* BaSrAu2S2H2 (P4mm), on the lattice of BaSrAu2S2F2: TM calculated smallest direct gap 0.618 eV
* spinel Ga2ZnO4 (Fd-3m), +1.6% strain along the [001] axis, no transverse cell relaxation: LDA calculated smallest direct gap 2.654 eV
* Cd3MgS2Se2 (Fmm2): GLLB-SC calculated smallest direct gap 2.543 eV
* ZrPtS3Se (Pm): GW (G0W0 from HSE06) calculated smallest direct gap 1.966 eV, median energy of the optical transitions 4.760 eV
* CdPb4Te5 (P-6m2): HSE06 calculated smallest direct gap 1.108 eV
* ZnLaGeI (R-3m), (0001) biaxial strain, ε = +3.6%: r²SCAN+D3(BJ) calculated smallest direct gap 0.653 eV
* PtCa2O4 (Cmmm): LDA calculated smallest direct gap 1.521 eV
* Cd4Pb6Se4TeS5 (Pm), uniaxial strain ε = -3% along [100]: LC-ωPBE calculated smallest direct gap 4.639 eV
* AlIn2N3 (Cm): HSE06@PBE calculated smallest direct gap 1.581 eV
* γ-GaSe (R3m): LDA calculated smallest direct gap 0.714 eV [experiment: band gap = 2.1 eV (Photoluminescence)]
* SnIn2I4 (C2/m): HSE06 calculated smallest direct gap 2.147 eV
* AuScO2 (R-3m): HSE06 calculated smallest direct gap 2.952 eV, hole mass (harmonic mean over directions) 0.397 m_e
* Rb2K2CdBi2 (R-3m), -1% biaxial strain in the (10-10) plane: HSE06 calculated smallest direct gap 0.975 eV
* Zr2HfS2Se4 (P3m1): rev-vdW-DF2 calculated smallest direct gap 0.876 eV
* ordered Mo0.75W0.25O3 (Cm), +3% biaxial (001) strain at constant perpendicular cell length: GW (G0W0 from HSE06) calculated smallest direct gap 4.075 eV
* AuRb2Br7 (I4/mmm): M06-SX calculated smallest direct gap 2.636 eV, hole mass (harmonic mean over directions) 0.766 m_e